First-principles data

BiAl2Se4 in P4/nnc
functional: DFT-HSE06
calculated electronic band gap: 3.02 eV

hexagonal NaAg₃Ge₂O₆ in P6₃22
functional: DD-RSH-CAM with spin-orbit coupling
calculated electronic band gap: 2.44 eV

rhombohedral potassium metaantimonate in R3̄
functional: DFT-HSE06
calculated electronic band gap: 4.37 eV

monoclinic MnCoB₈ in P2/m
functional: DFT-r2SCAN
calculated electronic band gap: 0.00 eV

trigonal MoTeSe in P3̄m1
functional: rev-vdW-DF2
calculated electronic band gap: 0.43 eV

orthorhombic PrRhS₃ in Pnma
functional: DFT-r2SCAN
remark: 4f levels left out
calculated electronic band gap: 0.84 eV

monoclinic scandium sesquisulfide in C2/m
functional: DFT-HSE06
calculated electronic band gap: 2.13 eV
lab value: Sc2S3 (Fddd): band gap 2.53 eV (powder, diffuse reflection spectroscopy)

Po4O4(SeO3)(TeO3)3 in P1
functional: DFT-HSE06
calculated electronic band gap: 3.31 eV

TiRhAs in Pnma
functional: DFT-r2SCAN
calculated electronic band gap: 0.00 eV

L21 Ir₂MnGa
functional: DFT-r2SCAN
calculated electronic band gap: 0.00 eV

orthorhombic NaCuSnTe₂ in Pnma
functional: DFT-r2SCAN
calculated electronic band gap: 0.93 eV

tetragonal Hg₂Zn₃GeP₂Se₄ in P4̄m2
functional: DFT-HSE06
calculated electronic band gap: 0.52 eV

Cs3PS4 in Pnma
functional: DFT-HSE06
calculated electronic band gap: 4.00 eV

CaTbGe3 in P21/m
functional: DFT-r2SCAN
remark: 4f levels left out
calculated electronic band gap: 0.00 eV

monoclinic MgAl₄GeN₆ in P2₁
functional: DFT-HSE06
calculated electronic band gap: 4.77 eV

monoclinic Cs₂K₂Ge₄Ta₂O₁₅ in C2
functional: DFT-HSE06
calculated electronic band gap: 5.07 eV

trigonal InSb₂Se₃S₃ in P3̄m1
functional: r2SCAN+rVV10
calculated electronic band gap: 0.00 eV

monoclinic BiScO₄ in P2/c
functional: DFT-HSE06
calculated electronic band gap: 2.71 eV

cubic NiB₃₂As₃₂ in P4̄3m
functional: r2SCANh
calculated electronic band gap: 1.74 eV

orthorhombic lead aluminate in Ama2
functional: G0W0 with spin-orbit coupling
calculated electronic band gap: 5.59 eV

CuMg30BSe32 in Cm
functional: HSEsol
calculated electronic band gap: 2.48 eV

orthorhombic CuHg₂Be₂GaTe₆ in P222₁
functional: HSE06 with spin-orbit coupling
calculated electronic band gap: 1.21 eV

PtGe in C2221
functional: DFT-r2SCAN
calculated electronic band gap: 0.00 eV
lab value: PtGe (B31, Pnma): band gap 0 eV (a metal, no gap)

triclinic BiAlI₄Br₂ in P1̄
functional: DFT-HSE06
calculated electronic band gap: 3.24 eV